| formula | symmetry | case | experiment | method | remark | result |
|---|---|---|---|---|---|---|
| Al2NP | Pmc21 | - | - | r2SCAN+D3(BJ) | - | heat of formation -1.0 eV atom⁻¹ |
| intermetallic HfNb₂Al | P4/mmm, #123 | - | - | DFT-PBEsol | without LO-TO splitting | top zone-centre optical mode 305 cm⁻¹ |
| SrMgZnGa2 | I-4m2 | at 1 GPa | - | HISS | - | atomic volume 22 Å³ per atom |
| TaVIr10 | C2/m | - | - | PET-OMat-S (machine-learned potential) | - | atomic volume 15 Å³ per atom |
| indium gallium nitride (In₂Ga₃N₅) | Imm2, #44 | - | - | DFT (LDA) | - | effective mass of electrons 0.08 m₀ |
| chromium nitride (Cr₃N) | P6₃22, #182 | -3% biaxial strain in the (0001) plane | - | DFT-PBEsol | - | lowest zone-centre optic mode frequency (negative when imaginary) 150.7 cm⁻¹ |
| Y₂TeSe₃ | P4̄m2, #115 | - | - | DFT-PBEsol | - | lattice constant a 4.126 angstrom; cell length c 8.334 angstrom; mass density 6.347 g/cm3; average nearest-neighbor distance 2.900 angstrom |
| lithium gold oxide (LiAuO₂) | Cmcm, #63 | - | - | PBEsol+D3(BJ) | - | theoretical E_g 0.5 eV |
| Ca₂SiSe₄ | Ama2, #40 | - | - | r2SCAN+D3(BJ) | - | effective mass of electrons 0.52 m₀ |
| indium monotelluride (InTe) | R3̄m, #166 | - | InTe (Fm-3m): volume = 29.22 Å³/atom (diffraction) | rVV10 | - | atomic volume 37 Å³ per atom |
| titanium ruthenium boride (TiRu₃B) | Pm3̄m, #221 | - | - | r2SCAN+rVV10 | - | atomic volume 13 Å³ per atom |
| intermetallic MoWV₄ | F4̄3m, #216 | - | - | LDA+SOC | - | average DOS within approximately ±0.2 eV of the Fermi level 0.634 states/eV per atom |
| Zr2GeSi2 | C2/c | - | - | PET-OMat-S (machine-learned potential) | - | bulk modulus B_0 114 GPa |
| fluorosulfuryl azide (N₃SO₂F) | Cc, #9 | - | - | HSE06+D3(BJ) | - | theoretical E_g 6.3 eV |
| zirconium telluride (Zr₅Te) | Cmmm, #65 | at 8 GPa | - | rMS-RPBEl | - | atomic volume 21 Å³ per atom |
| lutetium oxybromide (LuOBr) | P4/nmm, #129 | - | - | WC | - | theoretical E_g 4.1 eV |